First-principles data

Zn2Sn2AsSb3 [C2], Pb substituting for Sn, 1 in 8 by HISS (remark: doubtful: the k-points may have missed a band edge, or a crossing of bands) -> calculated widest gap near the Fermi level 0.619 eV, calculated gap between filled and empty levels 0.619 eV
CdSnSiO5 [#15], neutral vacancy on the cadmium sublattice (V_Cd), 48-atom cell by HSE06 -> calculated widest gap near the Fermi level 1.855 eV, calculated gap between filled and empty levels 1.649 eV, net spin moment of the cell 2 μB, largest spin moment on one atom 0.873 μB
tetragonal scheelite bismuth vanadate, manganese at the vanadium position (Mn_V), 1 in 4 by r2SCAN+rVV10 -> calculated widest gap near the Fermi level 1.475 eV, calculated gap between filled and empty levels 1.475 eV
K3TaNb2O9 [#6], strontium at the potassium position (Sr_K) (site 3 of 3), 1 in 6 by PBEsol -> calculated widest gap near the Fermi level 1.543 eV, calculated gap between filled and empty levels 0.000 eV
CsAuI4O12 [#5], neutral vacancy on the iodine sublattice (V_I) (site 1 of 2), 36-atom cell by HSE06 -> calculated widest gap near the Fermi level 2.366 eV, calculated gap between filled and empty levels 2.366 eV, net spin moment of the cell 1 μB, largest spin moment on one atom 0.473 μB [lab value: undoped CsAuI4O12 (C2): band gap 2.6 eV]
NaSrGaF6 [#149], neutral vacancy on the fluorine sublattice (V_F), 27-atom cell by r2SCAN+D4 -> calculated widest gap near the Fermi level 4.229 eV, calculated gap between filled and empty levels 1.145 eV
zinc orthotitanate (Zn2TiO4) [#95] by HSE06 -> calculated widest gap near the Fermi level 4.242 eV, calculated gap between filled and empty levels 4.242 eV [lab value: Zn2TiO4 (cubic inverse spinel, Fd-3m): optical gap 3.44 eV (direct Tauc plot, phase assigned within multiphase powder, diffuse reflectance Tauc plot)]
CaMnGe2O7 [#5], neutral vacancy on the oxygen sublattice (V_O) (site 2 of 4), 33-atom cell by DD-PBE0 -> calculated widest gap near the Fermi level 2.218 eV, calculated gap between filled and empty levels 2.218 eV, net spin moment of the cell 9 μB, largest spin moment on one atom 3.349 μB
K4Ta3BiO12 [Im-3m], Nb substituting for Ta, 1 in 6 by GW (G0W0 from PBE) -> calculated widest gap near the Fermi level 2.268 eV, calculated gap between filled and empty levels 2.268 eV
MgNiP2O7 [C2], N substituting for O (site 1 of 4), 1 in 21 by DD-RSH-CAM (remark: doubtful) -> calculated widest gap near the Fermi level 4.753 eV
α-strontium cyanamide, barium at the strontium position (Ba_Sr), 1 in 8 by HSE06 -> calculated widest gap near the Fermi level 4.687 eV, calculated gap between filled and empty levels 4.687 eV
CaWO4 [C2/c], Nb substituting for W, 1 in 4 by r2SCANh -> calculated widest gap near the Fermi level 4.436 eV, calculated gap between filled and empty levels 0.000 eV, net spin moment of the cell 1 μB, largest spin moment on one atom 0.190 μB
Li2SrAsH [#63] by HSE06 -> calculated widest gap near the Fermi level 1.851 eV, calculated gap between filled and empty levels 1.851 eV
Ba5Cr5O14 [P-3m1], W substituting for Cr (site 3 of 3), 1 in 5 by HSE12 (remark: not the ground state) -> calculated widest gap near the Fermi level 2.702 eV, calculated gap between filled and empty levels 2.702 eV, net spin moment of the cell 10 μB, largest spin moment on one atom 2.870 μB
wurtzite-stannite MgCu2SiSe4 by RS-DDH -> calculated widest gap near the Fermi level 2.076 eV, calculated gap between filled and empty levels 2.076 eV
In2AlAs2Sb [#119], selenium at the arsenic position (Se_As), 1 in 10 by HSE06 -> calculated widest gap near the Fermi level 0.490 eV, calculated gap between filled and empty levels 0.000 eV